With r2SCAN meta-GGA, we obtain for a sheet of 1T-PtSe2 in P-3m1 (3 layers) a calculated band gap of 0.00 eV. Experiment gives PtSe2 (1T monolayer, P-3m1) a band gap of 1.9 eV (monolayer, film, 8.5 K, scanning tunneling spectroscopy).

Calculations on a 2D slab of WS$_2$ in P6$_3$/mmc (2 layers) with r2SCAN meta-GGA yield a calculated band gap of 1.49 eV. In experiments on WS2 (P63/mmc), the optical gap is 2.11 eV (monolayer, A exciton energy, spectroscopic ellipsometry).

With PBE0@PBE, we obtain for the (010) ordered AlP$_{0.75}$As$_{0.25}$ surface in Cm (9.8 Å film) a calculated band gap of 2.24 eV.

With GGA-PBEsol, we obtain for the (11$\bar{2}$0) LuHf$_2$Zr surface in P$\bar{6}$m2 (4.8 Å film) a calculated band gap of 0.00 eV.

Calculations on the (100) MgAg$_3$ surface in I4/mmm (8.1 Å film) with PW91 yield a calculated band gap of 0.00 eV.

Calculations on the (110) LaSO surface in Cmce (10.9 Å film) with revPBE yield a calculated band gap of 1.89 eV. Experiment gives LaSO (Cmce) an optical gap of 2.56 eV (the onset of absorption within the sulphur pairs, at an unstated temperature, by diffuse reflectance, on a powder).

With GGA-PBEsol, we obtain for the (11$\bar{2}$0) Ga$_2$BAs$_3$ surface in P3m1 (7.7 Å film) a calculated band gap of 0.70 eV.

With HSE06@PBE, we obtain for the (0001) Bi$_2$O$_3$ surface in R$\bar{3}$c (6.9 Å film) a calculated band gap of 3.24 eV. In experiments on bulk Bi2O3 (phase not stated), the band gap is 2.8 eV (300 K, direct).

With r2SCAN meta-GGA, we obtain for ScIn2N3 in Cmc21 a calculated band gap of 1.90 eV.

Calculations on the (100) In$_2$AlNSb$_2$ surface in I$\bar{4}$m2 (4.1 Å film) with GGA-PBEsol yield a calculated band gap of 0.00 eV.

With HSE06@PBE, we obtain for the (001) surface of rock-salt BaO in Fm-3m (11.2 Å film) a calculated band gap of 3.30 eV. As measured, bulk BaO (rocksalt, Fm-3m) has a band gap of 4.0 eV.

With GGA-PBEsol, we obtain for the (100) ordered Mg$_{0.6}$Zn$_{0.4}$O surface in C2/m (4.3 Å film) (remark: doubtful: the gap is so narrow that the bands may be crossed or inverted) a calculated band gap of 0.12 eV.

Calculations on the (10$\bar{1}$0) Zn$_3$Si$_2$GeN$_6$ surface in P31m (9.4 Å film) with GGA-PBE yield a calculated band gap of 0.70 eV.

With PBE0@PBE, we obtain for the (100) ferroelectric orthorhombic HfO$_2$ surface (5.3 Å film) a calculated band gap of 6.63 eV. When bulk HfO2 (amorphous) is measured, the band gap is 5.7 eV (electron energy loss spectroscopy).

With vdW-DF-C09, we obtain for a 2D slab of NbMoS$_4$ in C2/m (2 layers) a calculated band gap of 0.00 eV.

Calculations on Ga$_3$AlN$_2$P$_2$ in Cm with HSE06@PBE yield a calculated band gap of 1.18 eV.